First-principles data

FeGa [Pnma]; DFT-r2SCAN; volume: 13.0 Å³/atom; vs expt.: FeGa (R-3m): volume 13.33 Å³/atom (diffraction)